DFT results

Within DFT-LDA, Heusler TiCo2Sn in Fm-3m is found to have a mean magnitude of the group velocity on the Fermi surface of 1.914 10⁵ m/s, an electron spin polarization in an energy window around E_F of -10.72 % and a maximum spin magnetic moment on a single atom of 0.756 Bohr magnetons. As measured, it has an ordered moment of 1.03 μB (for Co, Moment per Co).
SrCo2Ge2 in I4/mmm was studied in DFT (PBEsol), where its ρ_calc equals 6.880 g/cm³, its mean nearest-neighbour distance equals 2.488 angstrom, its unit-cell edge length a equals 3.975 angstrom, its unit-cell parameter c equals 10.71 angstrom and its mean Sr-site bond distance (CN = 16) equals 3.259 angstrom. As measured, it has a = 4.075, c = 10.681 Å (polycrystal, powder X-ray diffraction).
TiSe2O6 in No. 14 ((001)-plane biaxial strain: +1.6%) was studied in mBJ, where its computed direct gap E_g,dir equals 3.457 eV.
Within DFT (PBE), Ni4AgZn5 in P4/mmm (-1.5% uniaxial strain along [110]) is found to have a unit-cell edge length a of 2.721 angstrom, a unit-cell parameter c of 17.33 angstrom, a ρ_calc of 8.666 g/cm³, a mean nearest-neighbour distance of 2.529 angstrom, a minimum first-shell distance around Ag of 2.721 angstrom and a longest Ag–X distance (X = first-shell neighbor) of 2.884 angstrom.
Within DFT-LDA, NaCl-type tin monosulfide is found to have a v_L (polycrystal) of 4.576 km s⁻¹, a S-wave velocity of the polycrystalline material of 2.567 km s⁻¹ and an elastic-constant Debye temperature T_D of 299.0 K. When SnS (Pnma) is measured, the longitudinal speed of sound is 3715 m/s (ultrasonic pulse echo), the transverse speed of sound is 1701 m/s, or 1.701 km/s (ultrasonic pulse echo) and the Debye temperature is 190 K (effective lattice temperature seen by Sn, high-temperature region, 119Sn Mössbauer recoil-free fraction).
rock-salt niobium monocarbide was studied in DFT (PBEsol), where its formation energy equals -0.6 eV per atom. Measurements on it find a formation enthalpy of -0.731 eV per atom.
Within PET-OMat-S (machine-learned potential), CaMgSeTe in No. 160 is found to have an elastic stiffness constant C44 of 28.18 GPa.
TaCo2 in Fd-3m was studied in DFT (PBEsol), where its atomic volume equals 12 Å^3/atom. As measured, TaCo2 (Fd-3m) has a volume of 12.59 Å³/atom (diffraction).